At the DFT (PBE) level, NaSmS₂ [P4/mmm, no. 123] (-1.6% biaxial strain parallel to (001)) shows a lattice constant a of 4.027 Å, a lattice constant c of 5.606 Å, a density of 4.338 g/cm³, a mean distance to the nearest neighbour of 2.803 Å, a shortest distance from Na to its first shell of neighbours of 2.803 Å and a longest distance from Na to its first shell of neighbours of 2.848 Å.
In experiments on TiTe (P63/mmc), the volume is 20.34 Å³/atom (diffraction). At the DFT (PBEsol) level, titanium(II) telluride [F-43m, no. 216] shows a volume of 31.0 Å³ per atom.
According to DFT (LDA), PdAu₃ [P-6m2, no. 187] has a density of states within about 0.2 eV of the Fermi level of 0.413 states/eV per atom, a mean Fermi velocity of 8.152 10⁵ m/s, a shear modulus (Hill average) of 37.01 GPa, a Young's modulus (Hill average) of 104.5 GPa, an elastic constant C11 of 272.3 GPa and an elastic constant C12 of 197.6 GPa.
At the DFT (PBE) level, MgCdTe2 [P3m1] shows a volume of 35.2 Å³ per atom.
In experiments on LaZrNO2 (Pnma) at ambient pressure, the band gap is 2.8 eV. At the HSE06@PBE level, LaZrNO2 [Pmma] (at 10 GPa) shows a calculated band gap of 2.56 eV.
According to DFT (PBE), FePt₂Ni [P4/mmm, no. 123] (+2% uniaxial deformation along [001], cell otherwise fixed) has a net magnetic moment of 1.18 μB per atom.
At the LAK level, LaRh2InPb [I4mm] shows a density of states within about 0.2 eV of the Fermi level of 0.511 states/eV per atom.
According to PET-MAD-S 1.6+D3(BJ) (machine-learned potential), trigonal lithium metaniobate (+2% uniaxial deformation along [11-20], cell otherwise fixed) has an energy relative to the unstrained cell of 2.475 meV/atom and a uniaxial stress, positive in tension of 3.742 GPa.